* α-quartz GeO₂ [P3₁21, #152]: DFT-LDA unit-cell edge length a 4.889 Å, lattice parameter c 5.616 Å [lab value: a = 4.987, c = 5.652 Å (α-quartz type, 299 K)]
* α-Ti [P6₃/mmc, #194]: MS2 longitudinal sound velocity 6.63 km/s, speed of sound (shear) 3.63 km/s, Debye temperature T_D 467 K [lab value: longitudinal speed of sound = 6070 m/s (298 K), transverse speed of sound = 3.12 km/s, Debye temperature = 426 K (hcp, 0 K, calorimetric)]
* rock-salt LiBr: vdW-DF-cx mean atomic volume 20.2 Å^3/atom [lab value: volume = 20.81 Å³/atom (diffraction)]
* AgSbO₃ [Fd-3m, #227]: vdW-DF2 formation energy from the elements -1.09 eV atom⁻¹
* K₃SmGa₃B₁₂S₁₂I [P6₃22, #182]: SCAN mean atomic volume 20.9 Å^3/atom [lab value: volume = 21.05 Å³/atom (293 K, diffraction)]
* Ca₁₀Ge₁₆B₆O₅₁ [Pba2, #32]: r2SCAN+D4 mean atomic volume 11.2 Å^3/atom
* CsCl-type YAu: SCAN formation energy from the elements -1.11 eV atom⁻¹
* Ca₁₂Al₁₄O₃₃ [I-4, #82]: r2SCAN+D4 unit-cell edge length a 11.974 Å, lattice parameter c 11.877 Å
* LuCo₃B₂ [P6/mmm, #191]: revPBE+D3 net spin moment 0.00 μ_B/atom
* LaVO4 [P21/c]: HSEsol (remark: the highest polar mode's) zone-centre transverse optical phonon frequency 923 cm^-1
* Mn3Si [Fm-3m]: PBE0 local spin moment on Mn 4.13 μ_B [lab value: ordered moment = 1.72 μB (for Mn, the larger of two Mn sites' moments, at a low temperature, by neutron diffraction, on a single crystal)]
* CaWO₄ [I4₁/a, #88]: PBE0 static dielectric constant 10.4 [lab value: static permittivity = 10 (ceramic, microwave frequency)]
* tetragonal TlInSe₂: PET-OMAD, Reuss's bound at 300 K, on a structure that the potential relaxed and DFT didn't bulk modulus K 22 GPa
* Fe2GeO4 [Fd-3m]: PBE+U unit-cell edge length a 8.544 Å [lab value: a = 8.411 Å (spinel, normal spinel)]
* Rb₂CuCl₄ [Cmce, #64]: r2SCAN+D3 local spin moment on Cu 0.58 μ_B
* hexagonal CrH [P6₃/mmc, #194]: r2SCANh local spin moment on Cr 2.95 μ_B
* half-Heusler TiNiSb: rVV10 unit-cell edge length a 5.992 Å [lab value: a = 5.878 Å (diffraction)]
* beta-MgMoO₄: PBE+U unit-cell edge length a 10.414 Å, lattice constant b 9.421 Å, lattice parameter c 7.102 Å, angle between the a and c axes 106.58 °
* BaV₂O₆·H₂O [P2₁2₁2₁, #19]: revPBE (remark: it relaxed far from the starting structure) unit-cell edge length a 7.576 Å, lattice constant b 9.200 Å, lattice parameter c 10.887 Å
* tetragonal TlS [I4/mcm]: OFR2 computed smallest direct gap 1.01 eV [lab value: TlS (α-NaFeO2 type, R-3m): optical gap = 1.0 eV (normal conditions, approximate, optical absorption)]
* TaCl₃ [C2/m, #12]: r2SCANh unit-cell edge length a 6.198 Å, lattice constant b 9.861 Å, lattice parameter c 6.630 Å, angle between the a and c axes 105.69 °
* Ru: r2SCAN+rVV10 unit-cell edge length a 2.696 Å, lattice parameter c 4.252 Å [lab value: a = 2.706, c = 4.282 Å (polycrystal, X-ray diffraction)]
* L21 Ru₂MnGe: rVV10 local spin moment on Mn 2.94 μ_B [lab value: ordered moment = 3.8 μB (for Mn, neutron diffraction)]
* ZrSi₂ [Cmcm, #63]: r2SCAN+D4 formation energy from the elements -0.68 eV atom⁻¹ [lab value: formation enthalpy = -159.5 kJ/mol, or -0.551 eV/atom (orthorhombic)]